DFT results

formula & symmetry & system & functional & remark & result & experimental value \\
\hline
ordered In0.625Al0.375N & Cm, no. 8 & - & DFT-r2SCAN & - & calculated electronic band gap 0.9 eV & - \\
InAl2Co4Mn & Pmmm, no. 47 & - & DFT-PBEsol & - & heat of formation -0.2 eV/atom & - \\
Ga2Al3InN6 & Cm, no. 8 & under biaxial strain of +3% in the (001) plane, other dimensions fixed & DFT-PBEsol & - & lowest optical-branch frequency at the BZ center (negative for an imaginary mode) 137.9 cm^-1; average high-frequency dielectric constant 5.717; directionally averaged long-wavelength refractive index 2.391 & - \\
Ga2Mg2O5 & R3m, no. 160 & - & DFT (LDA) & - & heat of formation -2.5 eV/atom & - \\
Ca2OTe & P4/nmm, no. 129 & - & DFT-r2SCAN & - & average electron effective mass 0.36 m_e & - \\
AlTi3C2N2 & P3m1, no. 156 & - & HISS+SOC & - & DOS within ~0.2 eV of E_F 0.247 states/eV per atom & - \\
Y3SnAs4 & Pm-3m & - & PET-OMAD-S (machine-learned potential) & - & atomic volume 24 Å3/atom & - \\
Pt2PdBaO6 & Cmmm, no. 65 & constrained to the SrPdPt2O6 lattice & DFT-PBEsol & - & DOS within ~0.2 eV of E_F 0.231 states/eV per atom & - \\
Mn2YbSb2 & P-3m1, no. 164 & - & LDA (VWN) & not the ground state & DOS within ~0.2 eV of E_F 1.454 states/eV per atom; near-E_F spin polarization -38.50 %; highest spin magnetic moment among all atomic sites 3.949 Bohr magnetons & ordered moment 3.6 μB (trigonal CaAl2Si2-type, for Mn, neutron diffraction) \\
RuCu5 & R32 & - & optB88-vdW & doubtful: it includes the strain energy of another functional's geometry & heat of formation 0.2 eV/atom & - \\
ordered CdSe0.5Te0.5 & I-42d, no. 122 & - & DFT-HSE06 & - & atomic volume 32 Å3/atom & - \\
CuRu3Si2 & P4/mmm, no. 123 & - & r2SCAN-L & doubtful: it includes the strain energy of another functional's geometry & heat of formation -0.3 eV/atom & - \\
ordered Ti2Mo0.5W0.5C2 & Pm, no. 6 & under biaxial strain of +1.5% in the (001) plane, other dimensions fixed & DFT-r2SCAN & - & DOS within ~0.2 eV of E_F 0.301 states/eV per atom; energy difference ΔE with respect to the unstrained lattice 9.043 meV atom⁻¹; average in-plane stress (tensile positive) 7.868 GPa & - \\
molybdenum monophosphide & I4_1md, no. 109 & - & PET-OMat-S (machine-learned potential) & - & lowest optical-branch frequency at the BZ center (negative for an imaginary mode) 149.0 cm^-1 & - \\
half-Heusler TiPtGe & F-43m & -1% uniaxial strain along [001] & PET-OMat-S (machine-learned potential) & - & energy difference ΔE with respect to the unstrained lattice 0.599 meV atom⁻¹; uniaxial stress σ (positive in tension) -1.042 GPa & - \\
TeCl3 & Cm & - & HSE06+BSE & - & ground-state direct-exciton binding energy 1.428 eV; lowest optically allowed excitonic transition energy 2.571 eV & - \\